Crystal	Space group	Case	Method	Remark	Result	measured
SnPbCr2O8	Immm	-	DFT (PBEsol)	-	magnetic moment per atom 0.33 μB/atom	-
Li2PdIn	F-43m	neutral Li-on-Pd antisite defect (Li_Pd), 32-atom cell, from the pure elements	PET-MAD-S 1.6 (machine-learned potential)	-	defect formation energy 1.03 eV	-
Pt2CuIn	P4/mmm	Sn substituting for In, 25% Sn	DFT (PBE)	-	DOS within ~0.4 eV of EF 0.266 states/eV per atom	-
wakefieldite (YVO4)	-	(110)-oriented surface, 5.0 Å film	hybrid DFT (HSE06)	-	calculated energy band gap 4.70 eV	bulk YVO4 (zircon, I41/amd): band gap = 3.8 eV (single crystal, optical absorption and reflectance)
MgCdZn4O6	P3m1	neutral Zn-site vacancy (V_Zn) (site 3 of 4), 36-atom cell, from the pure elements	rVV10	doubtful: it includes the strain energy of another functional's geometry	defect formation energy 5.55 eV	-
W	-	(111)-oriented surface, 6.4 Å film	DFT (PBE)	-	DOS within ~0.2 eV of EF 0.924 states/eV per atom	-
SnSSe	Pm	sheet, 2 layers	PBE+D3(BJ)	-	cleavage energy 0.35 J/m^2	-
La3YO6	P3m1	neutral La-site vacancy (V_La) (site 1 of 3), 30-atom cell, from the pure elements	DFT (PBE)	-	defect formation energy 12.23 eV	-
beta-Si3N4	-	C-on-N substitution (C_N) (site 1 of 2), 1 in 16	mBJ	-	net spin magnetisation per cell 1 μ_B; maximum local spin moment 0.412 μ_B	-
Ba2SrTi3O9	Pmm2	neutral Ba vacancy, 30-atom cell	DFT (PBE)	-	mean outward displacement of first-shell atoms from the defect site 0.032 Å; largest atomic shift in the host crystal 0.125 Å	-
CuGaW2O8	P2	N-on-O substitution (N_O) (site 3 of 4), 12.5% N	DFT (PBEsol)	-	net spin magnetisation per cell 1 μ_B; maximum local spin moment 0.552 μ_B	-
3C-SiC	F-43m	(110)-oriented surface, 6.2 Å film, hydrogen-capped	HSE06@PBE	-	calculated Eg^dir 3.446 eV	bulk SiC (cubic, F-43m): smallest direct gap = 6.0 eV (300 K)
ZrTa3C4	Pm-3m	-	DFT (PBEsol)	doubtful	DOS within ~0.4 eV of EF 0.318 states/eV per atom	-
ordered GaTe0.5Se0.5	R3m	free-standing 2D crystal, 2 layers	HSE06@PBE	-	calculated Eg^dir 1.563 eV	GaTe0.5Se0.5 (alloy, monoclinic, C2/m): band gap = 1.8 eV (nanostructure, photoluminescence)
TaWSSe3	P3m1	neutral S-on-W antisite defect (S_W), 24-atom cell	DFT-LDA	-	DOS within ~0.4 eV of EF 0.553 states/eV per atom	-
HfZrGe2O8	P422	-	DFT (PBE)	doubtful	electron effective mass 1.25 mₑ	-
ordered Ge0.5Si0.5O2	P2_1	neutral O self-interstitial (O_i), 24-atom cell, from the pure elements	DFT (PBEsol)	-	defect formation energy 1.69 eV	-
CaAgAs	P31m	neutral As-site vacancy (V_As) (next to 6 Ag and 3 Ca), 27-atom cell, from the pure elements	PET-OMat-S (machine-learned potential)	-	defect formation energy 1.97 eV	-
W2MoS6	Cm	free-standing 2D crystal, 1 layer	r²SCAN+D3(BJ)	-	valence band maximum below the vacuum level 5.98 eV	-
PdCoO2 delafossite	-	(11-20)-oriented surface, 5.6 Å film	SevenNet-0 (machine-learned potential)	-	E_surf 0.66 J/m^2	-
Mg4SnSi3N8	C2	Ge-on-Si substitution (Ge_Si) (site 2 of 2), 1 in 6	PBEsol+D3(BJ)	doubtful: it includes the strain energy of another functional's geometry	ΔE_sub 2.40 eV	-
Rh	-	film with its surfaces parallel to the (111) planes, about 9 Å thick, with Cu for the outermost Rh	DFT (PBE)	-	work function Φ 4.67 eV	-
tetrataenite (NiFe)	-	(110)-oriented surface, 10.5 Å film	DFT (PBEsol)	-	magnetic moment per atom 1.66 μB/atom	-
ε-InSe	-	free-standing 2D crystal, 1 layer	PBE+D3	-	calculated Eg^dir 1.615 eV	InSe (P-6m2): optical gap = 2.84 eV (film, 1 layer, 300 K, photoluminescence)
MnB2	P6/mmm	Fe-on-Mn substitution (Fe_Mn), 1 in 8	MACE-MPA-0 (machine-learned potential)	-	ΔE_sub 0.83 eV	-
ordered Ge1.5Si1.5N4	P-6	C-on-N substitution (C_N) (next to 3 Si), 12.5% C	DFT-LDA	doubtful	net spin magnetisation per cell 0.099 μ_B; maximum local spin moment 0.075 μ_B	-
SnPbGe2Se3S	Cm	-	rVV10	-	V/N 26.5 Å³/atom	-
ordered Sb2Se0.5Te2.5	P-1	Ge-on-Sb substitution (Ge_Sb) (next to 2 Se and 4 Te), 1 in 12	DFT (r2SCAN)	-	a 4.222 Å; lattice parameter b 7.319 Å; c-axis lattice parameter 10.85 Å; average distance from the impurity site to the 6 nearest atoms 2.996 Å; change in average atomic volume -2.206 %	-
Cd2PI	P3m1	(11-20)-oriented surface, 8.7 Å film	DFT (PBE)	doubtful: it includes the strain energy of another functional's geometry	E_surf 0.25 J/m^2	-
rhombohedral Sb2Se3	-	-	r²SCAN+D3(BJ)	-	V/N 27.0 Å³/atom	Sb2Se3 (Pnma): volume = 26.92 Å³/atom (diffraction)
NbGe2	I4/mmm	(001)-oriented surface, 12.7 Å film	DFT (PBEsol)	-	E_surf 1.40 J/m^2	-
AlBN2	R3m	-	revPBE	doubtful: it includes the strain energy of another functional's geometry	E_form -0.78 eV/atom	-